First-principles data

Formula & Space group & Case & experiment & Method & Result \\
\hline
w-aluminum nitride & - & Zn on the Al site (Zn$_\text{Al}$) & - & the study of a defect (r²SCAN, against HSE06's band edges, with one trapped carrier's self-interaction removed) & formation energy of the defect with the Fermi level at mid-gap, under growth conditions that favour it 1.15 eV; defect luminescence band maximum 3.76 eV; classical energy barrier to non-radiative capture at the defect 6.66 eV \\
wurtzite GaN & P63mc & Ni on Ga's site & - & the study of a defect (r²SCAN, against HSE06's band edges) & formation energy of the defect with the Fermi level at mid-gap, under growth conditions that favour it 3.26 eV \\
CeRhSi2 & Cmcm & - & - & r²SCAN+rVV10 & highest magnetic moment on any atom 0.65 μ_B; net magnetization 0.00 T; magnitude of the spin polarisation of the Fermi-level density of states 0.0 %; energetic preference for ferromagnetism over the lowest-lying alternative ordering -4 meV per magnetic atom \\
LaRhGe$_2$(110) surface & Cmcm & - & - & r²SCAN+rVV10 & vacuum work function 3.2 eV \\
Heusler Cu$_2$HfAl & Fm$\bar{3}$m & - & - & r²SCAN+rVV10 & V/N 14 Å³ per atom \\
SrAlSiH & P3m1 & - & - & r²SCAN+rVV10 & formation energy from the elements -0.5 eV per atom \\
ScAu$_2$Ga & Fm$\bar{3}$m & - & - & r²SCAN & total magnetic moment per atom 0.0 μB per atom \\
ordered Hf$_{0.5}$Zr$_{0.5}$Os(110) surface & Fm$\bar{3}$m & - & - & r²SCAN & vacuum work function 4.4 eV \\
ordered ZnSe$_{0.0625}$S$_{0.9375}$ & I$\bar{4}$3m & - & - & r²SCAN & total magnetic moment per atom 0.0 μB per atom \\
Ba$_2$CuO$_2$Br & R$\bar{3}$m & - & - & HSE06 & theoretical band gap 3.8 eV \\
AlB2-type tantalum diboride & - & - & bulk modulus = 336.3 GPa (AlB2-type hexagonal, powder, equation of state from high-pressure X-ray diffraction) & LDA & compression modulus 334 GPa \\
fcc nickel & - & - & volume = 10.94 Å³/atom (diffraction) & r²SCAN+rVV10 & V/N 10 Å³ per atom \\
Ce$_2$AsSe(110) surface & P4/mmm & - & - & r²SCAN+rVV10 & vacuum work function 2.8 eV \\
Sc$_2$Au$_2$Sn & P4/mbm & - & - & r²SCAN & V/N 20 Å³ per atom \\
Sr$_2$CuO$_2$Br(0001) surface & R$\bar{3}$m & - & - & r²SCAN & surface energy per unit area 0.5 J/m² \\
YGa15N16 & P3m1 & no spin & - & r²SCANh & theoretical band gap 3.0 eV \\
Ca2MgIr2 & Immm & - & - & r²SCAN & theoretical band gap 0.0 eV \\
Ta$_2$OsB$_2$(100) surface & P4/mnc & - & - & r²SCAN+rVV10 & surface energy per unit area 3.8 J/m² \\
Zr$_2$ON$_2$ & C2/m & - & - & HSE06 & theoretical E$_g$^dir 3.15 eV \\
Y2SbSe & P4/mmm & - & - & r²SCAN+rVV10 & V/N 27 Å³ per atom \\
Zn$_{16}$SbS$_{15}$ & I$\bar{4}$3m & - & - & r²SCAN & V/N 20 Å³ per atom \\
ScAu & Pm-3m & (111) surface & - & r²SCAN & vacuum work function 3.2 eV \\
zinc-blende ZnS(110) surface & - & - & ionisation energy = 7.5 eV ((110) face, photoemission) & r²SCAN & VBM depth below vacuum 6.3 eV \\
Mo2OsB2 & Pnnm & - & - & r²SCAN+rVV10 & formation energy from the elements -0.4 eV per atom \\